DFT results

r2SCAN meta-GGA run on stillwellite-type SrBPO₅, neutral H in an interstitial position, supercell of 24 atoms (remark: doubtful: differences from other cells or methods may come from unequal k-meshes, smearings or other settings) finished: largest atomic spin magnetic moment = 0.677 Bohr magnetons
r2SCAN+rVV10 run on (001) clinopyroxene NaFeGe₂O₆ surface, 10.5 Å thick (remark: not the ground state) finished: largest atomic spin magnetic moment = 3.978 Bohr magnetons
r2SCAN+rVV10 run on Cs₂VF₆ (space group Fm-3m), substitutional Cr impurity at the vanadium site, 1-in-4 replacement (remark: doubtful: the run may have ended in a false, metastable or unconverged electronic or spin state) finished: largest atomic spin magnetic moment = 2.208 Bohr magnetons
HISS run on (100) Mg₄NiO₅ surface (space group C2/m), 12.8 Å thick finished: largest atomic spin magnetic moment = 1.758 Bohr magnetons
LDA+U run on FeNb2O6 (space group C2/m) finished: largest atomic spin magnetic moment = 3.719 Bohr magnetons [experiment: FeNb2O6 (Pbcn): ordered moment = 3.87 μB (for Fe, 4.2 K)]
HLE17 run on cubic Cu₃N, substitutional Cr impurity at the Cu site, with 8.33% chromium (remark: doubtful: differences from other cells or methods may come from unequal k-meshes, smearings or other settings) finished: largest atomic spin magnetic moment = 4.216 Bohr magnetons
HISS run on (100) WV₂IrO₈ surface (space group Imm2), 9.8 Å thick finished: largest atomic spin magnetic moment = 1.625 Bohr magnetons
r2SCAN+rVV10 run on Ba₂LaRuO₆ (space group R-3) (remark: not the ground state) finished: largest atomic spin magnetic moment = 1.803 Bohr magnetons [experiment: Ba2LaRuO6 (P-1): ordered moment = 1.96 μB (powder, for Ru, neutron diffraction)]